{"formula": "silver thioaluminate", "sg": "No. 166", "experiment": "AgAlS2 (I-42d): band gap = 3.19 eV (single crystal, 300 K, thermoreflectance)", "xc": "hybrid DFT (HSE06)", "theoretical smallest direct gap [eV]": 3.179}
{"formula": "Pt3Pd6Tl2Cd", "sg": "No. 12", "xc": "optB88-vdW", "remark": "doubtful: it includes the strain energy of another functional's geometry", "formation energy [eV per atom]": -0.12}
{"formula": "Sc3Cu2Zn", "sg": "No. 123", "case": "+1% [110] uniaxial strain", "xc": "DFT-PBEsol", "volume [Å³ per atom]": 17.1}
{"formula": "AgSnF6", "sg": "No. 2", "case": "(001) in-plane biaxial strain of +3%, no out-of-plane cell relaxation", "xc": "DFT (r2SCAN)", "lowest optical phonon at the zone centre (negative if imaginary) [cm⁻¹]": 71.18}
{"formula": "Cu3AsSe4", "sg": "P-43m", "case": "at 0.5 GPa", "experiment": "Cu3AsSe4 (I-42m) at ambient pressure: band gap = 0.88 eV (298 K)", "xc": "DFT-PBEsol", "theoretical band gap [eV]": 0.00}
{"formula": "LaCoNiP2", "sg": "No. 119", "case": "biaxially strained by +2% in the (001) plane", "xc": "DFT (r2SCAN)", "volume [Å³ per atom]": 16.3}
{"formula": "ordered ZrRhAs0.75P0.25", "sg": "No. 215", "xc": "DFT (LDA)", "volume [Å³ per atom]": 17.7}
{"formula": "InB3Sb4", "sg": "P-4m2", "xc": "DFT (r2SCAN)", "density of states within about 0.2 eV of the Fermi level [states/eV per atom]": 0.079}
{"formula": "Pd2CuAl3", "sg": "P-3m1", "xc": "TM", "density of states within about 0.2 eV of the Fermi level [states/eV per atom]": 0.216}
{"formula": "1T-hafnium(IV) selenide", "xc": "SCAN+rVV10", "volume [Å³ per atom]": 25.0}
{"formula": "elemental fluorine", "sg": "No. 166", "xc": "HSE06+D3", "volume [Å³ per atom]": 16.0}
{"formula": "Ag2ICl", "sg": "P4/mmm", "xc": "DFT-PBEsol", "shear modulus (Hill average) [GPa]": 11.93, "Young's modulus (Hill average) [GPa]": 33.19, "highest zone-centre vibration of the computed cell [cm⁻¹]": 153.1, "Poisson's ratio (Hill average)": 0.391, "longitudinal speed of sound in a polycrystal [km/s]": 3.178, "transverse speed of sound in a polycrystal [km/s]": 1.345}